Computed values

Task: estimate the PET-OMat-S (machine-learned potential) result for In2GaN2Sb (Imm2).
Answer: volume 19.5 Å³ per atom

Task: estimate the GGA-PBEsol result for WNbO4 (Cmmm).
Answer: formation energy -2.29 eV per atom

Task: estimate the GGA-PBEsol result for RhCo11 (Pmm2) (at 20 GPa).
Answer: lattice constant a 2.435 Å, lattice constant b 11.69 Å, lattice constant c 4.194 Å, density 10.45 g/cm³, mean distance to the nearest neighbour 2.373 Å and shortest distance from Co to its first shell of neighbours 2.352 Å

Q: What does PBE0@PBE give for WMoO6 (Pm) (-1% biaxial strain in the (001) plane)?
A: The calculated band gap is 3.45 eV.

Task: estimate the rev-vdW-DF2 result for Zr5Se6Te4 (P3m1).
Answer: calculated band gap 0.00 eV

Task: estimate the GGA-PBE result for In2PAs (P-4m2) (+3% biaxial strain in the (001) plane) (remark: without LO-TO splitting).
Answer: highest zone-center phonon 271 cm⁻¹

Task: estimate the GGA-PBEsol result for Zr2PtNi (P4/mmm).
Answer: formation energy -0.65 eV per atom

Task: estimate the r²SCAN result for LiZn7 (P-6m2).
Answer: density of states within about 0.2 eV of the Fermi level 0.171 states/eV per atom

Q: What does PET-OMat-S (machine-learned potential) give for WMo3N4 (P2/m) (-1% uniaxial strain along [010])?
A: The volume is 10.0 Å³ per atom.

Task: estimate the rev-vdW-DF2 result for AlB3N2Sb2 (Pmm2).
Answer: volume 15.0 Å³ per atom

Task: estimate the r²SCAN result for zirconium disilicide (Fddd).
Answer: density of states within about 0.2 eV of the Fermi level 0.308 states/eV per atom

Q: What does WC give for elemental tin (P4/nmm) (-2% uniaxial strain along [001])?
A: The density of states within about 0.4 eV of the Fermi level is 0.571 states/eV per atom.

Q: What does PBE+D3 give for fluorite-type magnesium difluoride?
A: The static dielectric constant is 10.1.
When MgF2 (P42/mnm) is measured, the static permittivity is 5.1 (ceramic, hot-pressed).

Q: What does GGA-PBEsol give for CsRbHfF6 (P3m1)?
A: The lattice constant a is 6.229 Å, the lattice constant c is 4.905 Å, the density is 5.146 g/cm³ and the mean distance to the nearest neighbour is 2.219 Å.

Task: estimate the PBE+D3(BJ) result for Mg7SSe6 (Imm2) (remark: without LO-TO splitting).
Answer: highest zone-center phonon 366 cm⁻¹

Q: What does SevenNet-l3i5 (machine-learned potential) give for cadmium selenate (Cmcm) (+2.25% uniaxial strain along [100])?
A: The volume is 15.3 Å³ per atom.

Task: estimate the rVV10 result for WMo3O12 (Pm) (remark: without LO-TO splitting).
Answer: highest zone-center phonon 1008 cm⁻¹

Task: estimate the GGA-PBE result for Sr2NbTiO6 (P4/mmm) (+2% uniaxial strain along [001]).
Answer: volume 13.0 Å³ per atom

Task: estimate the r²SCAN result for NaLaHfSnO6 (I-4).
Answer: volume 13.0 Å³ per atom

Q: What does r²SCAN give for ZrSnO4 (C2) (+1% biaxial strain in the (001) plane)?
A: The lattice constant a is 10.62 Å, the lattice constant b is 5.788 Å, the lattice constant c is 9.842 Å, the density is 3.013 g/cm³, the mean distance to the nearest neighbour is 1.944 Å and the shortest distance from Zr to its first shell of neighbours is 1.953 Å.

Q: What does MACE-MPA-0 (machine-learned potential) give for rhombohedral bismuth iron oxide (-1.5% biaxial strain in the (0001) plane)?
A: The volume is 12.9 Å³ per atom.
Experimentally, unstrained BiFeO3 (R3c) has a volume of 12.46 Å³/atom (298 K, diffraction).

Task: estimate the GW (G0W0 from PBEsol) result for Ga2AlSb3 (I-4m2).
Answer: calculated band gap 1.04 eV

Task: estimate the rev-vdW-DF2 result for Pb3Ge7 (R3m) (on the lattice of Sn3Ge7).
Answer: calculated band gap 0.00 eV

Task: estimate the GGA-PBEsol result for an isolated sheet of vanadium trichloride (+3% biaxial strain in its plane).
Answer: density of states within about 0.2 eV of the Fermi level 1.033 states/eV per atom, spin polarisation near the Fermi level 100 %, largest spin moment on one atom 1.812 μB, energy relative to the unstrained cell 4.108 meV/atom and mean in-plane stress, positive in tension 0.503 N/m